Calculations on a sheet of SnSeTe with DFT-LDA yield a DOS near E$_{F}$ (about ±0.2 eV) of 0.334 states/eV per atom.
Calculations on NiGe$_{2}$SeTe$_{2}$ (I4/mmm) with PBEsol+DMFT (remark: not the ground state) yield a maximum PM-phase persistent d-shell moment of 0.757 μB, a maximum instantaneous local moment of a d shell of 1.067 μB and a mass enhancement m*/m of 3.348.
Calculations on MoMn$_{2}$N (P$\bar{6}$m2) with DFT (PBEsol) yield a unit-cell parameter a of 2.657 angstrom, a c of 6.735 angstrom, a calculated density of 8.863 g/cc, a ⟨d$_{NN}$⟩ of 2.128 angstrom and a shortest interatomic distance involving Mo of 2.644 angstrom.
With PET-MAD-S 1.6+D3(BJ) (machine-learned potential), we obtain for In$_{2}$Te$_{3}$ (Cmc2$_{1}$) (+0.5% equibiaxial strain in (001)) a V/N of 33.8 Å³/atom. Experimentally, unstrained In2Te3 (F-43m) has a volume of 35.18 Å³/atom (diffraction).
With r²SCAN+D3(BJ), we obtain for ZrS$_{2}$ (P6$_{3}$mc) (lattice parameters set to ZrSe$_{2}$ values) a ⟨d$_{NN}$⟩ of 2.593 angstrom and an average S-site bond length (3 nearest neighbors) of 2.593 angstrom.
With r²SCAN+rVV10, we obtain for Pb$_{3}$MgS$_{3}$Se (Pmmm) (remark: doubtful: the gap is so narrow that the bands may be crossed or inverted) a computed bandgap energy of 0.14 eV.
Calculations on Pt$_{9}$Co$_{2}$Mn (P4/mmm) with TM (remark: doubtful: it includes the strain energy of another functional's geometry) yield a formation enthalpy of -0.18 eV atom⁻¹.
With DFT (PBEsol), we obtain for PtBaSi$_{3}$ (I4mm) (-3% equibiaxial strain in (001)) (remark: without LO-TO splitting) a highest Γ-point phonon frequency of 356 cm-1.
Calculations on ZnAg$_{2}$Br$_{2}$I$_{2}$ (P1) with DFT (r2SCAN) yield a bulk elastic modulus of 16 GPa.
Calculations on SnNb$_{7}$ (I4/mmm) with HISS yield a V/N of 18.3 Å³/atom.
With r²SCAN+rVV10, we obtain for WNiSb$_{2}$ (P6$_{3}$/mmc) a DOS near E$_{F}$ (about ±0.2 eV) of 0.375 states/eV per atom.
Calculations on HfZrSi2As2 (P4mm) with PET-OMAD-S (machine-learned potential) yield a C$_{44}$ of 60.05 GPa, a Poisson's ratio (Voigt–Reuss–Hill average) of 0.247, a longitudinal sound velocity v$_{l}$ (polycrystalline) of 5.459 km/s, an isotropic aggregate V$_{S}$ of 3.162 km/s and a θ$_{D}$ from elastic constants of 402.6 K.
With rev-vdW-DF2, we obtain for PdGeSe4 (P2/m) (+2% biaxial strain in the (100) plane) a DOS near E$_{F}$ (about ±0.2 eV) of 0.322 states/eV per atom, a strain energy per atom of 7.343 meV atom⁻¹ and an average of the two in-plane principal stresses (tension taken as positive) of 2.587 GPa.
Calculations on Pt$_{6}$CaB$_{2}$ (P6/mmm) (at 4.5 GPa) with hybrid DFT (HSE06) yield a V/N of 15.9 Å³/atom.
Calculations on CrHf$_{3}$N$_{4}$ (R$\bar{3}$m) with WC yield a magnetic moment per atom of 0.23 μ_B/atom.
Calculations on TlAgPdZr (F$\bar{4}$3m) with DFT (PBEsol) yield a V/N of 18.4 Å³/atom.